First-principles data

hexagonal Co3Ni (P-6m2)
functional: PBEsol+SOC
net magnetic moment μ: 1.38 μB per atom

CaCuOTe (P4/nmm)
functional: PBEsol
remark: doubtful
density of electronic states g(E) within roughly 0.2 eV on either side of the Fermi level: 0.727 states/eV per atom

L12 TiPt3, -1% uniaxial strain along [110]
functional: PBEsol+D3(BJ)
average volume per atom: 14.3 Å³ per atom
observed: unstrained TiPt3 (Pm-3m): volume = 14.80 Å³/atom (diffraction)

trigonal ZrSnSe2Te2 (P-3m1), +3% biaxial strain in the (0001) plane
functional: LDA
density of electronic states g(E) within roughly 0.2 eV on either side of the Fermi level: 0.296 states/eV per atom

In8NAs7 (R3)
functional: PET-MAD-S 1.6 (machine-learned potential)
formation enthalpy: -0.18 eV per atom

trigonal FrKNaP (P-3m1)
functional: r2SCAN+D3(BJ)+SOC
remark: doubtful: it relaxed to a cell whose proportions differ from the given one's by over 8%
hole eff. mass (directional harmonic avg.): 1.419 m_e

La2Sn2O5Se2 (I4/mmm)
functional: MACE-MPA-0+D3(BJ) (machine-learned potential)
formation enthalpy: -2.18 eV per atom

Zr4S5Se2Te (P3m1), at 4 GPa
functional: LDA
remark: doubtful: the average over energy may be far from the value at the Fermi level itself, and can even change the other way
density of electronic states g(E) within roughly 0.4 eV on either side of the Fermi level: 0.473 states/eV per atom

OCl2 (I41/amd), at 1 GPa
functional: HSE06+D3
volume strain ε_V: -12.70 %

tetragonal CrPd5Cu2 (I4/mmm), on the lattice of CrNi5Cu2
functional: HSE06
remark: doubtful: it relaxed to a cell whose proportions differ from the given one's by over 8%
net magnetic moment μ: 0.48 μB per atom

monoclinic CsHSe (P2_1/m)
functional: SCAN
calculated E_g^dir: 3.102 eV

tetragonal Cd5Sn3 (P4/mmm)
functional: HSE06
remark: doubtful: it relaxed to a cell whose proportions differ from the given one's by over 8%; without LO-TO splitting
top zone-centre optical mode: 98 cm^-1

CdSn5O6, free-standing 2D crystal, -1.6% biaxial strain in its plane
functional: WC
remark: doubtful
ionisation energy: 4.68 eV

rhombohedral Hf2PtS6 (R-3)
functional: r2SCAN+D3(BJ)
Hill shear modulus: 19.97 GPa
Hill Young's modulus E_H: 50.76 GPa
elastic modulus C11: 117.1 GPa
elastic modulus C12: 41.08 GPa
elastic modulus C13: 12.64 GPa

rhombohedral zirconium(IV) selenide (R-3m)
functional: LDA
formation enthalpy: -1.33 eV per atom

eta-TiNi3
functional: HSE06
calculated bandgap energy: 0.00 eV

cubic Mn4Co8ZnIn3 (Pm-3m), -0.5% biaxial strain in the (110) plane
functional: HSE06
density of electronic states g(E) within roughly 0.4 eV on either side of the Fermi level: 0.456 states/eV per atom
near-E_F spin polarization: -53.52 %
largest single-site spin moment (m_max): 3.918 μ_B

Ta3ZrW2C3 (P3m1)
functional: BEEF-vdW
density of electronic states g(E) within roughly 0.2 eV on either side of the Fermi level: 0.487 states/eV per atom

SrPbCl6 (R-3m)
functional: r2SCAN+D3(BJ)
electron band mass: 0.33 m_e

tetragonal LiGa6Al (P4/mmm), at 10 GPa
functional: MS2
average volume per atom: 14.8 Å³ per atom

TiMoMgC (P63mc)
functional: r2SCAN+SOC
density of electronic states g(E) within roughly 0.2 eV on either side of the Fermi level: 0.585 states/eV per atom

niobium(IV) sulfide, free-standing 2D crystal, +2% uniaxial strain in its plane, at right angles to a shortest lattice vector
functional: MS2
WF: 5.42 eV

Ti5Cu6Al (Immm)
functional: PBEsol
incompressibility: 143 GPa

tetragonal Sc2Ti2BiSb (I4mm)
functional: LDA
remark: doubtful: it includes the strain energy of another functional's geometry
formation enthalpy: -0.60 eV per atom

Ti2TaAl3 (Cmmm)
functional: mBEEF
average volume per atom: 15.9 Å³ per atom

rhombohedral NaFeSb2O6 (R3)
functional: r2SCAN+rVV10
remark: not the ground state
largest single-site spin moment (m_max): 4.074 μ_B

zircon-type bismuth vanadium tetraoxide, +2.4% biaxial strain in the (001) plane
functional: r²SCAN
cell parameter a: 7.485 Å
lattice constant c: 6.365 Å
ρ: 6.034 g/cm3
mean nearest-neighbor separation: 1.845 Å
minimum distance from Bi to its nearest neighbors: 2.457 Å
longest Bi–X distance (X = first-shell neighbor): 2.487 Å
observed: unstrained BiVO4 (I41/amd): a = 7.307, c = 6.466 Å; unstrained BiVO4 (dreyerite, I41/amd): density = 6.25 g/cm³ (X-ray)

Pt4Co4Ga (I4/mmm)
functional: LDA
net magnetic moment μ: 0.82 μB per atom

orthorhombic YSiNO2 (Imma)
functional: HSE06
calculated bandgap energy: 3.81 eV

tetragonal Fe7Ni (I4/mmm)
functional: RPA@PBEsol
remark: doubtful: it includes the strain energy of another functional's geometry
formation enthalpy: 0.02 eV per atom

tetragonal ErTi2Ga4 (I4/mmm), +1.5% biaxial strain in the (001) plane
functional: SevenNet-0 (machine-learned potential)
elastic strain energy: 2.426 meV atom⁻¹
average in-plane normal stress (+ tensile, − compressive): 1.398 GPa

tetragonal V6IrCo (I4/mmm)
functional: r²SCAN
density of electronic states g(E) within roughly 0.2 eV on either side of the Fermi level: 0.890 states/eV per atom
near-E_F spin polarization: 33.19 %
largest single-site spin moment (m_max): 1.553 μ_B